Computed values

formula  symmetry  system  method  remark  result  observed
rock-salt InSe  Fm-3m  +0.75% biaxial strain in the (001) plane  r²SCAN  doubtful: the k-mesh, or the interpolation on it, may be too coarse  cell volume per atom 25.4 Å3/atom  -
ScZn2  Fd-3m, cubic  -  LDA  doubtful: it includes the strain energy of another functional's geometry  total energy with respect to the P6/mmm structure 18.49 meV per atom  -
VBrCl  P3m1, trigonal  -  rVV10  not the ground state  lowest zone-centre optic mode frequency (negative when imaginary) 150.6 cm-1  -
ordered MoS0.5SeTe0.5  P3m1, trigonal  -  rVV10  -  lowest zone-centre optic mode frequency (negative when imaginary) 23.99 cm-1  -
ordered Ta0.5Nb1.5Se  P4mm, tetragonal  (001)-plane biaxial strain: +3%, cell clamped out of plane  r2SCAN+D3(BJ)  -  lowest zone-centre optic mode frequency (negative when imaginary) 46.71 cm-1  -
FrNa2AsSe4  I-42m, tetragonal  lattice fixed to that of FrNa2AsS4  M06-SX  -  calculated bandgap energy 2.52 eV  -
GaP  P4_2/mnm, tetragonal  -  LDA  -  cell volume per atom 21.2 Å3/atom  GaP (F-43m): volume 20.24 Å³/atom (diffraction)
CoGeN2  P6_3/mmc, hexagonal  -  HSE06  -  cell volume per atom 10.1 Å3/atom  -
K2BaW2O8  R-3m, rhombohedral  -  PBEsol  -  bulk modulus B 38 GPa  -
MgLu3O  Pm-3m, cubic  biaxially strained by +1% in the (111) plane  r2SCAN+D4  -  density of states within about 0.2 eV of the Fermi energy 0.490 states/eV per atom  -
In2Al5As4P3  R3m, rhombohedral  biaxially strained by +1% in the (0001) plane  PBEsol  without LO-TO splitting  highest-frequency Γ mode without LO–TO splitting 437 cm-1  -
Rb2TlI3  Immm  -  PBEsol  -  direction-averaged optical dielectric constant 3.707; long-wavelength index of refraction (isotropic average) 1.925  -
AgInI4  I-4, tetragonal  P = 3 GPa  PBEsol  doubtful  static relative permittivity 8.0  -
TaSiGe  P4/nmm, tetragonal  -  LDA  -  cell volume per atom 15.5 Å3/atom  -
Ti3Mo2Si2C7  R3m, rhombohedral  (0001)-plane biaxial strain: -2.25%, cell clamped out of plane  HSE06  -  calculated bandgap energy 0.00 eV  -
InPO4  Cmmm, orthorhombic  strained +3.6% in shear between [010] and [100]  SevenNet-l3i5 (machine-learned potential)  without LO-TO splitting  highest-frequency Γ mode without LO–TO splitting 796 cm-1  -
Mg3ZnO4  Cmmm  -  MS-B86bl  -  cell volume per atom 9.7 Å3/atom  -
Sn2PbSi5  P-42m  -0.75% uniaxial strain along [001]  PBEsol  -  lowest zone-centre optic mode frequency (negative when imaginary) 50.50 cm-1  -
TiRh5  Cmmm  at 15 GPa  HSE06  -  calculated bandgap energy 0.00 eV  -
Ba4GeAs  P4/mmm  -  PET-MAD-S 1.6 (machine-learned potential)  -  cell volume per atom 41.9 Å3/atom  -
CuSiAsSe  R3m, rhombohedral  lattice fixed to that of CuSiAsS  r²SCAN  -  average distance from each atom to its closest neighbor 2.248 Å; ⟨d⟩ from the Se site to its 4 NNs 2.273 Å  -
V5Ni  P2/m, monoclinic  -  BEEF-vdW  -  cell volume per atom 13.0 Å3/atom  -
SrAl2S2Se2  Cccm, orthorhombic  -  r²SCAN  -  cell volume per atom 25.5 Å3/atom  -
MgCu2Se2  P-3m1  -  PBEsol  -  Debye temperature ΘD from the average sound velocity 300.2 K  -
NiTe  Cmcm, orthorhombic  -  HSE06  -  calculated bandgap energy 0.00 eV  -
CuAu-type CuGaS2  -  -  PET-OMAD-S (machine-learned potential)  -  C44 48.28 GPa; isotropic Poisson ratio (VRH) 0.322; longitudinal sound velocity vl (polycrystalline) 5.353 km s⁻¹; transverse acoustic velocity vT in polycrystalline form 2.741 km s⁻¹; Debye temperature ΘD from the average sound velocity 347.1 K  CuGaS2 (I-42d): Debye temperature 356 K (T to 0 K limit)
CaBr3  P-1  on the lattice of SrBr3  r²SCAN  -  lowest zone-centre optic mode frequency (negative when imaginary) 27.04 cm-1; direction-averaged optical dielectric constant 3.860; long-wavelength index of refraction (isotropic average) 1.965  -
Ge7S5SeTe  R3m, rhombohedral  -  MACE-MPA-0 (machine-learned potential)  doubtful: it relaxed to a cell whose proportions differ from the given one's by over 8%  cell volume per atom 22.5 Å3/atom  -
Na3SH  Pm-3m, cubic  -  r²SCAN  -  E_form -0.83 eV/atom  -
Ag4SrAs2  R-3m, rhombohedral  -  HSE06  -  calculated bandgap energy 0.00 eV  -
ordered Hf0.5Ti0.5S2  Pmn2_1, orthorhombic  -  SCAN+rVV10  -  directionally averaged hole effective mass (harmonic mean) 0.920 m_0  -
scheelite ZrGeO4  -  biaxially strained by +1.5% in the (001) plane  rigid-ion Morse (force field)  -  lowest zone-centre optic mode frequency (negative when imaginary) 173.1 cm-1  -